Formula, Symmetry, Case, Functional, Remark, Result, experiment
Zr4S5O3, Pm, -, DFT-PBEsol, doubtful, mean electron mass 0.76 m_e, -
alpha-Bi(10-11) slab, -, 15.1 Å thick, DFT-PBEsol, doubtful, density of states within about 0.2 eV of the Fermi level 0.235 states/eV per atom, -
InBP2, R3m, "(11-20) surface, 5.5 Å film", PET-OMat-S (machine-learned potential), -, surface energy 0.14 J/m2, -
NbWSe4, P-6m2, "neutral vacancy on the Nb sublattice, supercell of 24 atoms", optB88-vdW, -, density of states within about 0.4 eV of the Fermi level 0.291 states/eV per atom, -
xenotime-type ScPO4(110) slab, -, 4.7 Å thick, RPBE, -, electron affinity 3.49 eV, -
GeSc2S4(100) slab, I-4m2, 7.8 Å thick, DFT-HSE06, -, ionization energy 4.97 eV, -
LaYTa2O8, P2, -, HSE06@PBE, -, calculated widest gap near the Fermi level 5.855 eV; calculated gap between filled and empty levels 5.855 eV, -
wurtzite GaP(11-20) slab, P6_3mc, 5.7 Å thick, DFT (LDA), -, surface energy 0.94 J/m2, "GaP (zinc-blende, F-43m): surface energy = 1.9 J/m² ((110) face)"
Rb2Li2SeS, P2_1/m, "neutral vacancy on the S sublattice, supercell of 24 atoms", DFT-r2SCAN, -, calculated widest gap near the Fermi level 2.110 eV; calculated gap between filled and empty levels 1.175 eV, -
Mn5Si3-type Ta5Si3, -, "neutral vacancy on the Si sublattice, supercell of 32 atoms", DFT-PBE, -, density of states within about 0.4 eV of the Fermi level 0.639 states/eV per atom, -
MoSSe, -, "Bi at the Mo position (next to 4 S and 2 Se) in a sheet, 25% Bi substitution", SCAN, -, calculated widest gap near the Fermi level 0.270 eV; calculated gap between filled and empty levels 0.000 eV, -
CoNbO4, C2/m, -, DFT-PBEsol, -, volume 11.6 Å³/atom, volume = 11.76 Å³/atom (diffraction)
InOBr, Pmmn, "isolated sheet, 2 layers thick", HSE06@PBE, -, calculated smallest direct gap 3.272 eV, -
ordered Sn0.25Ge0.375Si0.375, P1, "neutral Ge on the Sn site (next to 2 Ge, 1 Si and 1 Sn), 32 atoms per supercell, pure elements as reference", DFT-PBEsol, -, defect formation energy -0.13 eV, -
In2Mn2O7, Fd-3m, "neutral vacancy on the Mn sublattice, supercell of 44 atoms", revTPSS, -, calculated widest gap near the Fermi level 0.555 eV; calculated gap between filled and empty levels 0.000 eV, -
HfZrC2, R-3m, "neutral Hf interstitial, 28-atom cell", DFT-PBE, -, largest shift of a host atom 0.455 Å, -
MoGe, P213, -, PET-OMAD-S (machine-learned potential), -, energy of formation -0.21 eV/atom, -
NaAlSi, -, "(100) thin film, approx. thickness 8 Å, Zn instead of the outermost Al", DFT (LDA), -, mean distance to the nearest neighbour 2.640 Å; height between the outermost atoms 6.197 Å; distance from a replaced site to the nearest atom of the rest of the film 2.402 Å, -
Ga2AlSbAs2(100) slab, Imm2, 8.3 Å thick, PBE+rVV10L, -, electron affinity 4.08 eV, -
fluorite-type CoSi2, Fm-3m, "Ga at the Si position, 1 in every 16 substituted", DFT-PBE, -, lattice constant a 5.394 Å; mean distance from the doped site to its 4 nearest neighbours 2.392 Å; change in volume per atom 1.249 %, -
HgCdZn2S4, P3m1, "Cu at the Zn position (site 2 of 2), 1 in every 8 substituted", DFT-PBEsol, -, lattice constant a 3.913 Å; lattice constant c 13.12 Å; mean distance from the doped site to its 4 nearest neighbours 2.302 Å; change in volume per atom -1.071 %, -
ordered Ga0.2Al0.8As(100) slab, Imm2, 6.1 Å thick, DFT-PBEsol, -, ionization energy 5.34 eV, -
rhombohedral perovskite LaCrO3, -, "Ni at the Cr position, 1 in every 6 substituted", DFT-PBE, doubtful, net spin moment of the cell 0.361 μB; largest spin moment on one atom 2.178 μB, -
ordered Hf0.5Zr0.5O2(100) slab, Pmmn, 5.4 Å thick, DFT-PBEsol, -, ionization energy 4.73 eV, -